DFT results

| crystal | space group | system | theory | remark | result | observed |
|---|---|---|---|---|---|---|
| ScAl | Cmcm, #63 | - | DFT (r2SCAN) | - | magnetic moment 0.21 μB per atom | - |
| c-Na₃SbS₄ | - | - | hybrid DFT (HSE06) | - | calculated smallest valence-to-conduction band separation at the same k-point 3.10 eV | - |
| KAu₃Se₂ | P3̄m1, #164 | compare: mixture | DFT (PBE) | - | equilibrium volume V0 (GGA-PBE) 30.46 Å3/atom; GGA-PBE formation energy E_form -0.438 eV/atom | - |
| Pb₃W₂Tc₂O₁₃ | Cm, #8 | - | r2SCAN+U | - | largest atomic magnetic moment 1.43 Bohr magnetons; saturation magnetisation μ_0M_s 0.00 T; energy advantage of parallel spin alignment over the best alternative arrangement -82 meV per magnetic atom | - |
| Y₂Ti₅GaGe₂ | I4/mmm, #139 | - | DFT (PBE) | - | average volume per atom 19.1 Å3/atom | - |
| MnPtSb | F-43m | - | DFT (PBE) | - | magnetic moment 1.34 μB per atom | saturation moment per atom = 1.3 μB (C1b, approximate value) |
| AcN | Fm-3m | - | optB88-vdW | - | average volume per atom 21.1 Å3/atom | - |
| Sc₂Rh₃Ge₅ | Cmc2₁, #36 | - | a learned potential, on a structure that the potential relaxed and DFT didn't | - | mean atomic volume of the structure optimised with a machine-learned potential and not with DFT 16.13 Å3/atom; MLIP formation energy (MLIP-relaxed structure, no DFT relaxation) -0.733 eV/atom; ML-potential decomposition energy (negative if stable, structure relaxed by the potential and not by DFT) 38 meV per atom | - |
| ThCoB₄ | P4/mmm, #123 | - | DFT (r2SCAN) | - | E_hull (compound itself excluded from the hull) -28 meV per atom; Fermi-level density of states 0.31 per eV per atom | - |
| Fe₅Pt₃N | I4̄m2, #119 | - | DFT (r2SCAN) | - | crystal density 12.88 g/cc; E_hull (compound itself excluded from the hull) 36 meV per atom; atomization energy per atom 5.25 eV/atom; Fermi-level density of states 0.55 per eV per atom | - |
| PtGa₂I₈ | C2/m, #12 | - | rev-vdW-DF2 | - | formation energy -0.34 eV/atom | - |
| Ba(BF₄)₂ | C2/m, #12 | - | DFT (PBE) | - | calculated energy gap 8.04 eV | - |
| Cs₂CuSb | Cmcm, #63 | - | r2SCAN+rVV10 | - | crystal density 4.80 g/cc; E_hull (compound itself excluded from the hull) 45 meV per atom; atomization energy per atom 2.54 eV/atom | - |
| KNi₄Sb₂ | R3̄m, #166 | compare: mixture | DFT (PBE) | - | PBE band gap 0.00 eV | - |
| LaI₃ | P6̄2m, #189 | - | DFT (PBEsol) | - | crystal density 3.68 g/cc | LaI3 (Cmcm): density = 5.63 g/cm³ |
| KVMnH₇ | C2/m, #12 | - | DFT (PBE) | - | average volume per atom 8.7 Å3/atom | - |
| V₅O₄F₂ | P3̄m1, #164 | - | r2SCAN+U+rVV10 | the magnetic order is undecided | magnetic moment 0.00 μB per atom | - |
| LiTlF2 | C2/c | - | DFT (PBE) | - | average volume per atom 16.4 Å3/atom | - |
| CsAlTe₂ | C2, #5 | non-spin-polarized | DFT (PBE) | - | formation energy -0.80 eV/atom | - |
| RbV4O8 | I4/m | - | DFT (r2SCAN) | - | average volume per atom 11.3 Å3/atom | - |
| Cs₂RbCoF₆ | Fm3̄m, #225 | - | r2SCAN+U | - | crystal density 4.50 g/cc; E_hull (compound itself excluded from the hull) -28 meV per atom | - |
| BaPaUO6 | P42/mmc | - | r2SCAN+U | - | average volume per atom 18.0 Å3/atom | - |
| Sb₂TeI | R3̄m, #166 | - | hybrid DFT (HSE06) | - | calculated energy gap 0.50 eV | - |
| SrRuO₃ | I4/mmm, #139 | - | DFT (r2SCAN) | - | average volume per atom 12.2 Å3/atom | SrRuO3 (Pnma): volume = 12.08 Å³/atom (diffraction) |
| ordered LaLuTe₀.₅Se₂.₅ | Cm, #8 | - | optB86b-vdW | - | crystal density 7.00 g/cc | - |
| rutile CrO2 | P42/mnm | element: Li | r2SCAN+U | - | average binding energy Eb of Li in the voids of the host lattice 3.00 eV/atom; mean lithium intercalation potential 3.00 V; volume expansion upon Li insertion 16.7 %; number of Li atoms inserted per formula unit 1; energy above the convex hull of competing phases when fully loaded with lithium 102 meV per atom | - |
| Na₂FeNbO₆ | R3, #146 | - | DFT (PBE) | - | largest atomic magnetic moment 2.12 Bohr magnetons; saturation magnetisation μ_0M_s 0.00 T; energy advantage of parallel spin alignment over the best alternative arrangement -6 meV per magnetic atom | - |
| Cs₂BaSnTe₄ | I4̄2m, #121 | - | r2SCAN+rVV10 | - | magnetic moment 0.00 μB per atom | - |
| Fe2Co4AlSi | P4/mmm | - | DFT (PBE) | - | formation energy -0.37 eV/atom | - |
| LiScSn | P6₃/mmc, #194 | - | DFT (r2SCAN) | - | formation energy -0.58 eV/atom | - |
| Na₂AgAs | Cmcm, #63 | - | HSEsol | - | calculated smallest valence-to-conduction band separation at the same k-point 1.16 eV; crystal density 4.21 g/cc; E_hull (compound itself excluded from the hull) -55 meV per atom | - |
| PbYCl₅ | Cc, #9 | - | r2SCAN+rVV10 | - | magnetic moment 0.00 μB per atom | - |